Task: estimate the HSE06 result for Ga5PAs3Sb in R3m.
Answer: theoretical electronic band gap 0.46 eV

Task: estimate the HSE06 result for TiWC in I41md.
Answer: theoretical electronic band gap 0.00 eV

Task: estimate the TASK result for In3AlAs4 in P-4m2.
Answer: theoretical electronic band gap 1.23 eV

Task: estimate the rVV10 result for Sn2Sb2Te5 in P-3m1.
Answer: theoretical electronic band gap 0.16 eV

Task: estimate the HSE06 result for Sr2Bi2O7 in Imma (uniaxial [001] strain of -2.4%, laterally clamped).
Answer: theoretical electronic band gap 1.88 eV

Task: estimate the HSE06 result for MgCdHgTe3 in Cm.
Answer: theoretical electronic band gap 1.49 eV

Q: What does HSE06 give for CdHfN2 in R-3m (biaxial ε∥ = -1.6%, (0001) plane)?
A: The theoretical electronic band gap is 2.86 eV.

Task: estimate the PBEsol+DMFT result for VRuNi2 in P4/mmm.
Answer: theoretical electronic band gap 0.00 eV

Task: estimate the DD-RSH-CAM result for In3TaS4 in I-43m.
Answer: theoretical electronic band gap 2.75 eV

Q: What does HSE06 give for InSn2Te3 in C2/m?
A: The theoretical electronic band gap is 0.00 eV.

Q: What does HSE06 give for ReRh2 in Cmcm (biaxial ε∥ = +1%, (010) plane)?
A: The theoretical electronic band gap is 0.00 eV.

Task: estimate the PBEsol result for Ti4PSb3 in Cmmm.
Answer: theoretical electronic band gap 0.00 eV

Task: estimate the HSE06 result for Nb2Ni2GeSi in P4mm.
Answer: theoretical electronic band gap 0.00 eV

Q: What does HSEsol give for ZrNbRe2 in P4/mmm (+1.12% [100]/[001] shear strain)?
A: The theoretical electronic band gap is 0.00 eV.

Q: What does HSE06+D3 give for laughing gas in Pnma (under an applied pressure of 1 GPa)?
A: The theoretical electronic band gap is 7.53 eV.

Q: What does HSE06 give for NaTe in C2/m?
A: The theoretical electronic band gap is 1.20 eV.

Task: estimate the r2SCAN+SOC result for Sn5Pb3Si2 in Cm (in the unit cell of Sn5Ge3Si2).
Answer: theoretical electronic band gap 0.00 eV

Q: What does HSE06 give for CsGaBr3 in C2/m?
A: The theoretical electronic band gap is 4.02 eV.

Measurements on Li2TiTeO6 (Pnn2) find a band gap of 3.67 eV.
Q: What does RS-DDH+SOC give for Li2TiTeO6 in R3?
A: The theoretical electronic band gap is 5.38 eV.

In experiments on N2 (Pa-3), the optical gap is 8.5 eV (film, 6 K, VUV absorption).
Task: estimate the B1WC result for N in P63/mmc.
Answer: theoretical electronic band gap 8.94 eV

Q: What does PBEsol give for Ca2RhPt3 in R-3m (+2.25% [1-100]/[0001] shear strain)?
A: The theoretical electronic band gap is 0.00 eV.

Q: What does CAM-B3LYP give for In4P3Sb in Pmm2?
A: The theoretical electronic band gap is 3.15 eV.

Measurements on SrZnO2 (Pnma) find a band gap of 3.95 eV (nanostructure, optical absorption edge).
Task: estimate the HSE06 result for SrZnO2 in Pnma.
Answer: theoretical electronic band gap 3.86 eV

Task: estimate the LDA result for Cs2TiBr5I in I4mm.
Answer: theoretical electronic band gap 1.07 eV